r²SCAN gives AlB2-type MgB₂ a volume per atom of 9.5 A^3/atom. When MgB2 (P6/mmm) is measured, the volume is 9.68 Å³/atom (diffraction).
BLYP predicts that Mg₂SiO₄ in Fd3̄m has a conduction-band effective mass of 0.40 m_0.
WC predicts that wurtzite ZnO (+3.6% equibiaxial strain in (0001)) has a calculated direct gap E_g,dir of 0.737 eV. In the lab, unstrained ZnO (wurtzite, P63mc) shows a band gap of 3.37 eV (bulk).
r²SCAN gives RuIr in P6̄m2 a calculated bandgap energy of 0.00 eV.
GGA-PBEsol predicts that t-ZrO₂ has a calculated direct gap E_g,dir of 4.123 eV. Measurements on ZrO2 (tetragonal, P42/nmc) find a smallest direct gap of 5.87 eV (film, nanostructure, 5 nm layers in Al2O3 nanolaminate, Al2O3 absorption subtracted, optical transmission and reflection).
PET-OMAD-S (machine-learned potential) gives TlBiSe₂ in I4/mcm (remark: without LO-TO splitting) a maximum zone-center phonon frequency (no LO-TO splitting) of 142 cm^-1.
GGA-PBEsol gives Ru₂CuAl in Fm3̄m a lowest zone-centre optic mode frequency (negative when imaginary) of 154.8 cm^-1.
MACE-MPA-0 (machine-learned potential) predicts that NbCo₂Al in P4/mmm has a ΔH_f of -0.37 eV/atom.
PET-OMat-S (machine-learned potential) predicts that In₂PAs in R3̄m has a lowest zone-centre optic mode frequency (negative when imaginary) of 39.37 cm^-1.
GGA-PBEsol predicts that GaBAsSb in R3m has a bulk modulus B of 83 GPa.
HSE gives Janus SnSSe a calculated bandgap energy of 1.45 eV. Measurements on SnSSe (alloy, P-3m1) find a band gap of 1.59 eV (nanostructure, diffuse reflectance).
LDA gives AuIn2 in Fm-3m a density of states N(E) averaged over approximately E_F ± 0.2 eV of 0.333 states/eV per atom and a Fermi-surface average of v_F of 11.99 10⁵ m/s.